Q: What does LDA give for a sheet of monoclinic Sn2TaS6 (C2/m) (number of layers: 1)?
A: The density of states within about 0.2 eV of the Fermi energy is 0.180 states/eV per atom.

Task: estimate the MS-PBEl result for the tetragonal MoWSi2 (110) surface (P4mm) (8.9 Å thin film).
Answer: density of states within about 0.2 eV of the Fermi energy 0.454 states/eV per atom

Q: What does r²SCAN+rVV10 give for a sheet of orthorhombic CoC4N2H4Cl2 (Cmmm) (2 ML) (remark: doubtful)?
A: The cleavage energy is 0.3 J/m².

Task: estimate the TASK result for the monoclinic TcRb2Br2I4 (001) surface (C2/m) (12.6 Å thin film) (remark: doubtful: a label or description may not fit the structure that was computed).
Answer: work function φ 5.2 eV

Task: estimate the HSE result for Co on the Pt site (CoPt) (site 1 of 3) in monoclinic PdPtSi (Pm) (1 out of 12).
Answer: substitutional energy 1.6 eV

Task: estimate the r²SCAN+SOC result for Hg on the Ga site (HgGa) in cubic GaIr7 (Fm-3m) (1 out of 4).
Answer: substitutional energy 2.4 eV

Q: What does GGA-PBEsol give for a (100) film of IrRu3Hf4 (roughly 11 Å in thickness, a {110} face of the cubic parent, outermost ruthenium substituted with cobalt)?
A: The computed band-gap energy is 0.0 eV.

Q: What does PET-MAD-S 1.6 (machine-learned potential) give for the (11-20) surface of W2TiSiC4 (P3m1) (8.0 Å film)?
A: The surface energy σ is 2.1 J/m².

Q: What does HISS give for a sheet of YHBrI (P63mc) (4 layers)?
A: The computed band-gap energy is 4.2 eV.

Task: estimate the SevenNet-0 (machine-learned potential) result for neutral Sc on the In site (ScIn) in monoclinic In2Sc3YN6 (P2/m) (24-atom host supercell, chemical potentials taken from the elemental phases).
Answer: formation energy E_f -4.4 eV

Q: What does revM06 give for tetragonal GaHg2AgS4 (I-42m)?
A: The computed largest energy gap near the Fermi level is 2.641 eV and the computed E_LUMO − E_HOMO is 2.641 eV.

Q: What does GGA-PBEsol give for a (010) film of Au2La3As4 (≈8-Å-thick layer, indices in the ordered crystal's lattice basis)?
A: The cell length a is 8.783 Å, the b is 13.76 Å, the mean distance to the closest neighbouring atom is 2.666 Å and the geometric thickness (center to center of the outermost atoms) is 6.673 Å.

Task: estimate the HSEsol result for trigonal Fe2RuBa3O9 (P-3m1).
Answer: magnetic moment 0.8 Bohr magnetons per atom

Q: What does r²SCAN give for the tetragonal PtRh4Ta5 (101) surface (P4/mmm) (5.6 Å thin film)?
A: The work function φ is 4.3 eV.

Task: estimate the BEEF-vdW result for the hexagonal Sn3PtRu2Mg3 (10-10) surface (P-62m) (12.9 Å thin film).
Answer: work function φ 4.2 eV

Task: estimate the GGA-PBEsol result for the tetragonal Zr2N2O (100) surface (I4/mmm) (12.0 Å thin film).
Answer: ionisation energy 4.8 eV

Task: estimate the CAM-B3LYP result for a neutral vacancy on the O sublattice (v(O)) (site 1 of 4) in triclinic VMnP2O8F2 (P-1) (cell size N_atoms = 28).
Answer: computed largest energy gap near the Fermi level 6.547 eV, computed E_LUMO − E_HOMO 6.547 eV, net spin magnetization integrated over the cell 10 Bohr magnetons and highest spin magnetic moment among all atomic sites 3.435 Bohr magnetons

Task: estimate the GGA-PBEsol result for As substituting for Mo in A15 Mo3Al (Pm-3n) (1 in 24).
Answer: substitutional energy 1.7 eV

Q: What does r²SCAN give for monoclinic In3Au3Ni4 (P2/m)?
A: The V/N is 17 Å³/atom.

Task: estimate the HSE06+D3(BJ) result for a sheet of monoclinic ThSe2Cl2 (C2/m) (2 ML).
Answer: computed band-gap energy 2.4 eV

Task: estimate the HSE result for the orthorhombic Zr2ScMg (110) surface (Pmm2) (10.3 Å thin film) (remark: doubtful: it includes the strain energy of another functional's geometry).
Answer: surface energy σ 1.4 J/m²

Task: estimate the AM05 result for GaAl3N3As (P3m1).
Answer: density of states within about 0.4 eV of the Fermi energy 0.129 states/eV per atom

Q: What does r²SCAN give for Hf substituting for V in TaVPt6 (P4/mmm) (1 in 4) (remark: doubtful)?
A: The substitutional energy is -2.2 eV.

Task: estimate the r²SCAN result for the orthorhombic germanium disulfide (010) surface (Fdd2) (15.0 Å thin film).
Answer: ionisation energy 6.5 eV

Q: What does SevenNet-l3i5 (machine-learned potential) give for tetragonal K2AsOF5 (I4mm)?
A: The bulk modulus K is 16 GPa.

Task: estimate the HSE result for AgInS2 (Pna21).
Answer: computed band-gap energy 1.7 eV
In experiments on AgInS2 (Pna21), the band gap is 1.98 eV (300 K, polarized electroreflectance).

Q: What does r²SCAN+D3(BJ) give for the trigonal GaRbPH (11-20) surface (P3m1) (7.9 Å thin film)?
A: The surface energy σ is 0.5 J/m².

Q: What does HISS+SOC give for triclinic Hg2MgCaAs2 (P1)?
A: The computed band-gap energy is 0.4 eV.

Task: estimate the HSE12s result for trigonal Zn3CdS3Te (P3m1).
Answer: computed E_LUMO − E_HOMO 0.058 eV

Task: estimate the rVV10 result for rhombohedral Ta3CSe3 (R-3).
Answer: V/N 19 Å³/atom

Q: What does r²SCAN give for tetragonal Al5CoTaTi3 (P4mm)?
A: The V/N is 15 Å³/atom.

Q: What does GGA-PBEsol give for trigonal MoW3SeTe7 (P3m1)?
A: The computed largest energy gap near the Fermi level is 0.551 eV and the computed E_LUMO − E_HOMO is 0.551 eV.